Simulation summary

formula; space group; case; functional; remark; result; experiment
rock-salt ScBi; Fm-3m; -; r²SCAN, from the Fermi surface; -; mean intraband plasma frequency 2.49 eV; -
ZrHf2O6; C2/m, monoclinic; -; r²SCAN0; -; calculated band gap E_g 7.53 eV; -
zinc-blende CdS; F-43m, cubic; -; DFT-r2SCAN; -; "density ρ 4.72 g/cm^3; energy relative to the most stable decomposition products -414 meV per atom; cohesive energy E_c 2.82 eV atom⁻¹"; "density 4.87 g/cm³ (hawleyite, calculated from X-ray cell); CdS (P63mc): cohesive energy 128 kcal/mol, or 2.78 eV per atom"
HoK2F5; Pnma, orthorhombic; -; r²SCAN0; 4f levels left out; calculated minimum direct band gap 10.52 eV; -
Ga2Mn2S5; P-3m1, trigonal; -; r²SCAN+rVV10; -; "elastic shear modulus 26 GPa; E 65 GPa"; -
InCaSi; P3m1, trigonal; -; DFT-r2SCAN; -; "elastic shear modulus 32 GPa; E 79 GPa"; -
BP7O10N6; P1; (101) surface; DFT-r2SCAN; may be polar; surface formation energy 1.30 J m-2; -
PdLi2C2; P-3m1, trigonal; -; HSE06, of the electrons alone, at long wavelengths; -; "Δn 0.058; refractive index 2.954"; -
LiCdBS3; Cc; -; r²SCAN+rVV10; -; "density ρ 3.38 g/cm^3; energy relative to the most stable decomposition products 35 meV per atom; cohesive energy E_c 3.91 eV atom⁻¹"; -
In2GeTe3; Immm, orthorhombic; -; DFT-r2SCAN; -; "ratio of the second-largest to the largest principal plasma energy 0.79; solar absorption efficiency of a flat surface 40 %; visible light transmittance of a film 10 nm thick 14 %; localized surface plasmon resonance quality factor −ε_1/ε_2 at 633 nm 0.00; reflectivity at 633 nm 58 %; polarization-dependent reflectance difference (633 nm) 6 points"; -
Ga2Mg2O5; C2/m, monoclinic; temperature: 300; Boltzmann equation in r²SCAN; -; "isotropic average of the lattice thermal conductivity tensor at room temperature (Boltzmann transport, r2SCAN meta-GGA) 14.89 W/(m·K); mean relative phonon linewidth at room temperature (BTE, r2SCAN) 1.19 %; off-diagonal fraction κ_OD/κ_L at room temperature (BTE, r2SCAN) 3.67 %"; -
MoHf2Te2(0 0 1); I4/mmm, tetragonal; -; r²SCAN+rVV10; -; electron work function 3.99 eV; -
TlOsOBr4; C2/m; -; r²SCAN+rVV10; -; "density ρ 7.11 g/cm^3; energy relative to the most stable decomposition products -9 meV per atom; cohesive energy E_c 3.47 eV atom⁻¹; DOS at the Fermi level 0.36 per eV per atom"; -
MnFeNi8; P4/m; -; DFT-r2SCAN; -; "largest local moment 3.55 μ_B; magnetisation μ_0M 1.31 T; abs(P(E_F)) 66 %; energy by which FM order is favored over the best competing order 37 meV per magnetic atom"; -
Cu2LiSi3P3S3(21-30); P31m, trigonal; -; DFT-r2SCAN; may be polar; surface formation energy 0.77 J m-2; -
NbPTe; Immm, orthorhombic; -; r²SCAN+rVV10; -; "density ρ 7.00 g/cm^3; energy relative to the most stable decomposition products 149 meV per atom; cohesive energy E_c 4.88 eV atom⁻¹; DOS at the Fermi level 0.40 per eV per atom"; -
Al6AgCu5Si11P20Se4; P1, triclinic; -; DFT-HSE06; -; calculated minimum direct band gap 2.07 eV; -
UMnPb2O6; R3, rhombohedral; -; r²SCAN+U; -; density ρ 9.07 g/cm^3; -
Rb4O; P2/c, monoclinic; -; optB86b-vdW; -; E_f -0.67 eV atom⁻¹; -
Sn2Cu2Li3Na; P-4m2, tetragonal; -; r²SCAN, from the optical spectrum; -; Drude plasma frequency 6.09 eV; -
cristobalite-type BAsO4; I-4; -; DFT-r2SCAN; -; E_f -1.82 eV atom⁻¹; -
Al4B6O15; R3; temperature: 300; Boltzmann equation in r²SCAN; -; "isotropic average of the lattice thermal conductivity tensor at room temperature (Boltzmann transport, r2SCAN meta-GGA) 15.52 W/(m·K); lattice contribution to the thermal conductivity along the least conducting axis at room temperature, calculated by solving the BTE with the r²SCAN functional 11.05 W/(m·K); anisotropy factor κ_lat(max)/κ_lat(min) at room temperature from the BTE with the r2SCAN meta-GGA 2.21; mean relative phonon linewidth at room temperature (BTE, r2SCAN) 0.80 %; off-diagonal fraction κ_OD/κ_L at room temperature (BTE, r2SCAN) 2.83 %"; -
α-CdP2; -; -; DFT-r2SCAN; -; "density ρ 4.13 g/cm^3; energy relative to the most stable decomposition products -45 meV per atom; cohesive energy E_c 2.82 eV atom⁻¹"; density 4.19 g/cm³ (α, single crystal, directly measured density)
Ta4AlTe4; Pbam, orthorhombic; -; rev-vdW-DF2; -; E_f -0.31 eV atom⁻¹; -
AlGa3N4; Pmn2_1, orthorhombic; -; DFT-HSE06; -; "calculated minimum direct band gap 3.82 eV; calculated fundamental gap including spin–orbit effects 3.81 eV"; AlGa3N4 (alloy, P63mc): band gap 3.95 eV (film, 106 nm, 300 K, spectroscopic ellipsometry)
Ba10ThTe24; P422; -; r²SCAN+rVV10; -; B_0 34 GPa; -
Ni2Sc2GeTe; I-42d, tetragonal; -; Meep, on r²SCAN with the gap of HSE06; -; "365 nm extinction ratio as a wire-grid polarizer 37.9 dB; transmission of the wire grid at 365 nm 63 %"; -
CrLaO3; Pnma, orthorhombic; temperature: 600; Boltzmann equation in the hybrid HSE06; without scattering by spins; "average κ_L at 600 K (HSE06, BTE) 3.47 W/(m·K); lattice contribution to the thermal conductivity at 600 K, minimized over direction (Boltzmann equation, HSE06 hybrid functional) 3.17 W/(m·K); κ_L anisotropy (max/min) at 600 K from the HSE06 phonon BTE 1.17"; -
AuSr3Si5; P-62m, hexagonal; -; DFT-r2SCAN; -; magnetization M 0.00 Bohr magnetons per atom; -
Cu2Cs2GeTe4; Ibam, orthorhombic; -; DFT-HSE06; -; calculated band gap E_g 1.15 eV; -
TiSnF6; Cc; -; DFT-r2SCAN; -; E_f -3.20 eV atom⁻¹; -
GaBi2AsTe6; P3m1, trigonal; -; r²SCAN+rVV10; -; B_0 30 GPa; -